Calculated properties

Formula  Symmetry  Case  Method  Remark  Result  experimental value
Pt9Pd2Sb  P4/mmm  -  BEEF-vdW  -  density of states within about 0.4 eV of the Fermi energy 1.200 states/eV per atom  -
ScHfCuGa  F-43m  neutral Hf vacancy, 32-atom cell, from the pure elements  TM  doubtful: it includes the strain energy of another functional's geometry  ΔEf 1.81 eV  -
Sc3InO2  Pmmn  neutral vacancy on the oxygen sublattice, supercell of 24 atoms  DFT-PBEsol  -  density of states within about 0.4 eV of the Fermi energy 0.508 states/eV per atom  -
Ga3AlP3As  Pmm2  -  DFT-r2SCAN  -  lattice parameter a 3.896 angstrom; cell parameter along the b axis 3.897 angstrom; lattice parameter c 22.03 angstrom  -
NaTl2BiI6  R3  selenium dopant on an iodine site (site 1 of 2), substituted fraction x = 1/18  DFT-PBEsol  -  net spin magnetisation per cell 1 Bohr magnetons; maximum site-projected spin moment 0.262 Bohr magnetons  -
ZrTiAs2  P6_3mc  -  DFT-r2SCAN  -  lattice parameter a 3.741 angstrom; lattice parameter c 12.46 angstrom; mass per unit volume 6.354 g/cc; nearest-neighbor distance averaged over all atoms 2.607 angstrom; shortest nearest-neighbor distance 2.539 angstrom  -
NiCo2O4  I41/amd  Au substituting for Ni, 1 in 4  DFT-r2SCAN  -  density of states within about 0.4 eV of the Fermi energy 0.358 states/eV per atom; spin polarization near EF -48.04 %; net spin magnetisation per cell 6.999 Bohr magnetons; maximum site-projected spin moment 1.619 Bohr magnetons  -
Rh2CoAl4  P4/mmm  neutral vacancy on the aluminum sublattice, 28-atom cell, μi = μi(pure element)  MS0  doubtful: it includes the strain energy of another functional's geometry  ΔEf 2.66 eV  -
Sc4HfRu  P4/mmm  -  DFT-PBEsol  -  bulk modulus K 77 GPa  -
Gadox (gadolinium oxysulphide)  -  -  DFT-PBEsol  -  maximum site-projected spin moment 6.853 Bohr magnetons  ordered moment 6.78 μB (powder, for Gd, 1.8 K, magnetisation plateau above 12 T)
BeZn2SSe2  Imm2  -  DFT-r2SCAN  -  cell volume per atom 19.8 Å³/atom  -
YZnRhGe2  I-4m2  (100) slab, film thickness 4.0 Å  DFT (LDA)  -  γ_surf 1.50 J/m2  -
Cd5ZnS4Se2  P3m1  neutral S vacancy (site 1 of 4), 36-atom cell, from the pure elements  DFT-HSE06  doubtful: it includes the strain energy of another functional's geometry  ΔEf 3.11 eV  -
Ba2AgIn3Sn4  P-4m2  neutral vacancy on the indium sublattice (4-fold site), supercell of 30 atoms  DFT-r2SCAN  -  average outward relaxation of the first-neighbor shell around the defect -0.125 angstrom; greatest distance moved by any host atom 0.137 angstrom  -
Mg4CdTe5  R3m  -  DFT-r2SCAN  -  calculated VBM–CBM gap 2.23 eV  -
Ti2Pt  I4/mmm  silver dopant on a platinum site, substituted fraction x = 1/9  PBEsol+DMFT  -  highest long-lived on-site d-electron moment in the paramagnetic (PM) phase 0.098 Bohr magnetons; largest instantaneous d-shell moment m_inst 1.643 Bohr magnetons  -